DFT results

According to DFT-PBEsol, Cl substituting for Te (next to 3 Ti) in a sheet of TiPtSe2Te2 (1 in 8) has a substitution energy of -0.94 eV. According to rev-vdW-DF2, Hf$_{4}$TiSnS$_{12}$ (P-1, #2) has a calculated E$_{g}$^dir of 0.313 eV. At the DFT-PBE level, WN (10-10) (P6$_{3}$mc, #186) (slab thickness = 5.1 Å) shows an avg. NN distance r$_{NN}$ of 1.914 Å, a slab thickness between the outermost nuclei of 3.468 Å and a closest atom–atom distance of 1.914 Å. At the SevenNet-l3i5 (machine-learned potential) level, TiGe$_{2}$O$_{6}$ (C2, #5) shows a ΔE$_{f}$ of -2.09 eV per atom. According to SevenNet-0 (machine-learned potential), 3R-CuInO$_{2}$ has a cell volume per atom of 14.2 Å^3/atom. Experiment gives it a volume of 13.60 Å³/atom (diffraction). At the PBE+D3(BJ) level, a sheet of InS (P63/mmc) (1 layer) shows a cleavage energy E$_{cl}$ of 0.29 J m⁻². At the DFT-PBEsol level, HgMgSeTe (11-20) (R3m, #160) (slab thickness = 13.5 Å) shows an ionization potential (IP) of 5.30 eV. According to SevenNet-l3i5 (machine-learned potential), Au$_{5}$CuSn$_{6}$ (R-3, #148) has a G$_{H}$ of 15.10 GPa, a Hill Young's modulus E$_{H}$ of 42.33 GPa, an elastic stiffness c11 of 89.07 GPa, an elastic stiffness c12 of 62.61 GPa, an elastic stiffness c13 of 60.04 GPa and an elastic stiffness c33 of 99.16 GPa. According to optB86b-vdW, an atomically thin sheet of NiSe (P4/nmm, #129) (layer count 2) has a workfunction of 5.06 eV. According to DFT-PBEsol, MgZnAl$_{4}$S$_{8}$ (F-43m, #216) has a conduction-band effective mass of 0.40 m_0. According to DFT-PBEsol, ZrNi$_{4}$As$_{2}$ (001) (P4$_{2}$/mnm, #136) (slab thickness = 5.6 Å) has a surface energy per unit area of 1.91 J m⁻². At the rVV10 level, an atomically thin sheet of 1T-HfS$_{2}$ (P-3m1, #164) (1L) shows a cleavage energy E$_{cl}$ of 0.37 J m⁻².